{"compound": "Sc3VH11", "space_group": "P4/mmm", "method": "DFT-r2SCAN", "average volume per atom [A^3/atom]": 6.8}
{"compound": "Lu2Si2O7", "space_group": "C2/m, No. 12", "method": "G0W0 from r2SCAN", "minimum over k of Ec(k) − Ev(k) in r2SCAN-based G0W0 [eV]": 7.60, "smallest vertical gap minus band gap by single-shot GW on r2SCAN orbitals [eV]": 0.00, "experimental value": "optical gap 7.15 eV (10 K, exciton peak in synchrotron VUV luminescence excitation)"}
{"compound": "Cs4BaEuTe4", "space_group": "I222, No. 23", "method": "DFT-PBE", "highest magnetic moment on any atom [Bohr magnetons]": 6.87, "volume magnetization μ0M [T]": 0.14, "energy change from FM to the most stable non-FM ordering [meV per magnetic atom]": 0.0}
{"compound": "Mn3Ni4Al", "space_group": "Im-3m, No. 229", "method": "DFT-r2SCAN", "net spin moment [μB/atom]": 1.85}
{"compound": "InSnGeTe", "space_group": "R-3m, No. 166", "method": "r2SCAN+rVV10", "net spin moment [μB/atom]": 0.00}
{"compound": "Mn2NiBe3", "space_group": "P6_3/mmc, No. 194", "system": "double counting: fixed, kelvin: 600", "method": "PBEsol+DMFT at 600 K with a fixed double counting, paramagnetic", "DMFT spectral gap in the paramagnetic state [eV]": 0.0, "maximum persistent local moment μ_loc (one Cartesian component, paramagnetic DMFT) [Bohr magnetons]": 2.3, "max. local √⟨m_z²⟩ (DMFT) [Bohr magnetons]": 2.88}
{"compound": "Li9SbAs2", "space_group": "P-3m1, No. 164", "method": "DFT-HSE06", "calculated direct gap Eg^dir [eV]": 2.45, "mass density [g/cm^3]": 3.04}
{"compound": "KBaCu4O4", "space_group": "I-4m2, No. 119", "method": "DFT-PBEsol", "remark": "the magnetic order is undecided", "highest magnetic moment on any atom [Bohr magnetons]": 0.15, "volume magnetization μ0M [T]": 0.07, "spin polarization ratio at the Fermi energy (absolute value) [%]": 60, "energy change from FM to the most stable non-FM ordering [meV per magnetic atom]": 4}
{"compound": "FeNF3", "space_group": "I4_1md, No. 109", "method": "r2SCAN+U", "largest altermagnetic splitting between spin-up and spin-down bands [eV]": 0.44, "mean altermagnetic band splitting [eV]": 0.063, "altermagnetic (AM) stabilisation energy ΔE = min(E_non-AM) − min(EAM) [meV per magnetic atom]": 1.9}
{"compound": "NaMn4AsS3", "space_group": "Pmm2, No. 25", "method": "DFT-r2SCAN", "heat of formation [eV atom⁻¹]": -0.91}
{"compound": "BiCuOTe", "space_group": "P4/nmm, No. 129", "method": "DFT-r2SCAN", "net spin moment [μB/atom]": 0.00}
{"compound": "LaPt2Al", "space_group": "Cmcm, No. 63", "method": "DFT-PBEsol", "mass density [g/cm^3]": 11.50, "density of states at the Fermi level [per eV per atom]": 0.47}
{"compound": "ScPtP", "space_group": "Pnma, No. 62", "method": "DFT-HSE06", "net spin moment [μB/atom]": 0.00}
{"compound": "Cu2ThO4", "space_group": "I41/a", "method": "DFT-r2SCAN", "mass density [g/cm^3]": 8.44, "energy above the convex hull of competing phases [meV atom⁻¹]": 75, "cohesive energy Ec [eV atom⁻¹]": 5.74}
{"compound": "Ca2CoReO6", "space_group": "P21/c", "method": "DFT-PBE", "calculated direct gap Eg^dir [eV]": 0.13}
{"compound": "Ca2MnAs2", "space_group": "Ibam, No. 72", "method": "the learned potential PET-OMATPES, at its own relaxed structure and not DFT's", "V0 (MLIP-relaxed structure) [A^3/atom]": 24.66, "MLIP formation energy (MLIP-relaxed structures) [eV atom⁻¹]": -1.134, "ML-potential decomposition energy (negative if stable, all structures relaxed with the same potential) [meV atom⁻¹]": -27}
{"compound": "MgSe", "space_group": "P4_2/mnm, No. 136", "method": "DFT-r2SCAN", "average volume per atom [A^3/atom]": 27.4}
{"compound": "Cs2Pt3S4", "space_group": "P6_3/mmc, No. 194", "method": "r2SCAN+rVV10", "mass density [g/cm^3]": 6.50, "energy above the convex hull of competing phases [meV atom⁻¹]": 13, "cohesive energy Ec [eV atom⁻¹]": 4.45}
{"compound": "Sn2TeS6", "space_group": "P-31m, No. 162", "method": "DFT-PBE", "heat of formation [eV atom⁻¹]": -0.22}
{"compound": "K2MgH4", "space_group": "I4/mmm, No. 139", "method": "DFT-r2SCAN", "heat of formation [eV atom⁻¹]": -0.17}
{"compound": "KPaUO6", "space_group": "P4/nmm, No. 129", "method": "r2SCAN+U", "average volume per atom [A^3/atom]": 17.1}
{"compound": "Fe3GaAs", "space_group": "P-6m2", "method": "DFT-r2SCAN", "mass density [g/cm^3]": 7.42, "cohesive energy Ec [eV atom⁻¹]": 4.01, "density of states at the Fermi level [per eV per atom]": 0.498}
{"compound": "Ti3Mo3Os2", "space_group": "R32, No. 155", "method": "DFT-r2SCAN", "net spin moment [μB/atom]": 0.00}
{"compound": "Y2HgTe4", "space_group": "Pm", "method": "DFT-r2SCAN", "average volume per atom [A^3/atom]": 36.0}
{"compound": "Th2Fe8Co9", "space_group": "R-3m, No. 166", "method": "DFT-r2SCAN", "average volume per atom [A^3/atom]": 13.5}
{"compound": "AgOsO3", "space_group": "C2/m, No. 12", "method": "DFT-r2SCAN", "heat of formation [eV atom⁻¹]": -0.79}
{"compound": "HfBe12", "space_group": "I4/mmm", "method": "r2SCAN+rVV10", "average volume per atom [A^3/atom]": 8.9}
{"compound": "Cs2CrSnCl6", "space_group": "I4/mmm, No. 139", "method": "DFT-HSE06", "highest magnetic moment on any atom [Bohr magnetons]": 3.48, "volume magnetization μ0M [T]": 0.15, "energy change from FM to the most stable non-FM ordering [meV per magnetic atom]": -1}
{"compound": "trigonal HfMo2O8", "space_group": "P-3m1", "method": "DFT-HSE06", "average volume per atom [A^3/atom]": 17.6}
{"compound": "TmAg4Zn", "space_group": "R3m, No. 160", "method": "DFT-r2SCAN", "average volume per atom [A^3/atom]": 18.3}
{"compound": "infinite-layer SrFeO2", "method": "DFT-PBE", "heat of formation [eV atom⁻¹]": -1.92}
{"compound": "MgHgSiTe4", "space_group": "I-4, No. 82", "system": "non-spin-polarized", "method": "DFT-r2SCAN", "heat of formation [eV atom⁻¹]": -0.39}